DFT results

We ran PET-OMat-S (machine-learned potential) on Li substituting for Pd (next to 4 Ag and 8 Pd) in HfPd6Ag [P4/mmm] (1 in 24) and found that its substitutional energy is -0.68 eV.

When Li at the Ge position in GeSb2Te4 (GST124) [R3m] (1-in-4 replacement) is calculated with LDA (remark: doubtful: it includes the strain energy of another functional's geometry), the substitutional energy is -0.95 eV.

When a sheet of Mo3S2Se4 [Cm] (1 layer) is calculated with rVV10 (remark: doubtful), the E_vac − E_VBM is 5.42 eV.

We ran GW (G₀W₀@PBEsol) on SrCuSeF [P4/nmm] and found that its calculated Eg (direct) is 2.106 eV. Measurements on SrCuSeF (P4/nmm) find an optical gap of 2.8 eV (at an unstated temperature, by optical transmission, on a film).